Ti3Ag (space group Pm-3n, #223), biaxially strained by -2% in the (001) plane / r2SCAN / volume per atom: 16.3 Å³ per atom; vs experimental value: unstrained Ti3Ag (P4/mmm): volume 17.31 Å³/atom (diffraction)
NaGaPH (space group P3m1, #156) / PET-MAD-S 1.6 (machine-learned potential) / bulk modulus K: 41 GPa
Mg2ZnSSeTe (space group C2) / MACE-MPA-0 (machine-learned potential) / shear modulus (VRH average): 18.46 GPa / E_Hill: 48.94 GPa / highest Γ-point phonon frequency of the simulation cell: 298.6 cm^-1 / energy of mixing ΔE_mix (reference states: Mg3SSeTe and Zn3SSeTe, both in space group Imm2): -2.974 meV per atom / Poisson's ratio (Hill): 0.325 / polycrystalline longitudinal sound velocity: 4.433 km/s
Ta5Nb3 (space group P4/mmm, #123) / MS-PBEl (remark: doubtful: it includes the strain energy of another functional's geometry) / E_f: 0.00 eV atom⁻¹
Ga2AlAsP4 (space group Amm2, #38) / MACE-MPA-0 (machine-learned potential) / frequency of the lowest Γ-point optical mode (negative values denote imaginary frequencies): 46.65 cm^-1
CdHg3Te4 (space group R3m, #160) / r2SCAN / frequency of the lowest Γ-point optical mode (negative values denote imaginary frequencies): 17.67 cm^-1
Cu2HgSnS2Te2 (space group C2) / r2SCAN / electronic density of states near the Fermi level (within about 0.4 eV): 0.114 states/eV per atom / highest Γ-point phonon frequency of the simulation cell: 306.4 cm^-1
LaPtSbO6 (space group P312, #149) / MACE-MPA-0 (machine-learned potential) / E_f: -1.95 eV atom⁻¹